{"formula": "Ti2Mo2GaC3(10-12) surface", "sg": "#194", "xc": "r²SCAN", "work function [eV]": 3.86}
{"formula": "PtSb2(PO4)2(P2O7)2", "sg": "#148", "xc": "G₀W₀@r2SCAN", "calculated band gap by G0W0 [eV]": 3.85}
{"formula": "Zn2AlSiPSe4", "sg": "#20", "xc": "HSE06", "calculated least direct gap [eV]": 2.72, "calculated band gap with spin-orbit coupling [eV]": 2.63}
{"formula": "La3ThN4", "sg": "#221", "xc": "r²SCAN", "density [g/cm³]": 8.05, "energy above competing phases [meV/atom]": 41, "cohesive energy [eV/atom]": 6.20, "states at Fermi level [per eV per atom]": 0.19}
{"formula": "Ti8Ir4PtAu3Zn2", "sg": "#38", "xc": "r²SCAN", "formation energy [eV per atom]": -0.64}
{"formula": "B1 magnesia", "expt.": "band gap 7.7 eV (direct, optical)", "xc": "r2SCAN+rVV10", "calculated band gap [eV]": 5.75}
{"formula": "Ti4Ge4BiSb3", "sg": "P4/nmm", "xc": "r²SCAN", "volume [Å³ per atom]": 19.1}
{"formula": "BeCN2", "sg": "Pna21", "case": "(010) surface", "xc": "r²SCAN", "ionization energy [eV]": 6.62}
{"formula": "Li4Mg9Ta2O16", "sg": "R-3m", "xc": "HSE06", "calculated band gap [eV]": 5.73}
{"formula": "Zr2Ga", "sg": "#194", "case": "O in an interstitial position", "xc": "r²SCAN", "change of the cell's net moment with one O atom added [μB]": 0.00}
{"formula": "KTi3N4", "sg": "#194", "xc": "r²SCAN", "shear modulus [GPa]": 116, "Young's modulus [GPa]": 287}
{"formula": "HfZr2(1 0 0) surface", "sg": "#63", "xc": "r²SCAN", "work function [eV]": 3.03}
{"formula": "Cs3Ga3Te2S4", "sg": "#15", "xc": "the study of doping limits (r2SCAN, against HSE06's band edges)", "n-type doping limit below the conduction-band bottom [eV]": 0.44}
{"formula": "BeP2 (beryllium diphosphide)", "sg": "#141", "xc": "r2SCAN+rVV10", "volume [Å³ per atom]": 15.6}
{"formula": "ordered Ge0.875Si0.125O2", "sg": "#47", "xc": "r²SCAN", "volume [Å³ per atom]": 9.1}
{"formula": "NiTh(BO3)2", "sg": "R-3", "case": "(0001) surface", "xc": "r2SCAN+U", "surface energy [J/m²]": 1.02}
{"formula": "Ca6La14BeSn7O42", "sg": "#1", "xc": "HSE06", "calculated least direct gap [eV]": 5.64, "density [g/cm³]": 6.16}
{"formula": "RbPt3In5Ga", "sg": "Pmmn", "case": "(001) surface", "xc": "r2SCAN+rVV10", "surface energy [J/m²]": 0.14}
{"formula": "Pd4Sb", "sg": "#12", "xc": "r²SCAN", "formation energy [eV per atom]": -0.33}
{"formula": "H2SiCO(1 0 0) surface", "sg": "#83", "xc": "r2SCAN+rVV10", "surface energy [J/m²]": 0.10}
{"formula": "GdCu16Cd7InSn7Te24S8", "sg": "#8", "xc": "HSE06", "calculated band gap [eV]": 0.69}
{"formula": "CdP2O6N2H6", "sg": "P21", "case": "(10-1) surface", "xc": "r2SCAN+D4", "surface energy [J/m²]": 0.63}
{"formula": "LiSrAs(11-22) surface", "sg": "#187", "xc": "r2SCAN+rVV10", "ionization energy [eV]": 3.77}
{"formula": "CdSc4Hf(AsO4)6", "sg": "#44", "xc": "r²SCAN", "energy above competing phases [meV/atom]": 13}
{"formula": "TiVO4", "sg": "C2/m", "xc": "r2SCAN+U+rVV10", "density [g/cm³]": 3.87, "energy above competing phases [meV/atom]": 25}
{"formula": "Ge3N4", "sg": "R3c", "expt.": "Ge3N4 (phase not stated): formation enthalpy -61.9 kJ/mol (298 K)", "xc": "r²SCAN", "formation energy [eV per atom]": -0.10}
{"formula": "AuSi7(P2O7)8", "sg": "#2", "xc": "HSE06", "calculated band gap [eV]": 2.26}
{"formula": "Ac2Se3", "sg": "#62", "xc": "HSE06", "calculated least direct gap [eV]": 1.72}
{"formula": "AgCu5Ge5BO18", "sg": "#1", "xc": "r2SCAN+U", "formation energy [eV per atom]": -1.39}
{"formula": "Cs3MgCl5", "sg": "I4/mcm", "case": "(211) surface", "xc": "r2SCAN+rVV10", "surface energy [J/m²]": 0.29}
{"formula": "Ti2VSi2", "sg": "P4/mbm", "xc": "PBEsol", "density [g/cm³]": 4.75, "energy above competing phases [meV/atom]": 54, "states at Fermi level [per eV per atom]": 0.51}
{"formula": "Nb2O5 (niobia)", "sg": "#62", "expt.": "Nb2O5 (C2/c): volume 11.91 Å³/atom (diffraction)", "xc": "r²SCAN", "volume [Å³ per atom]": 14.0}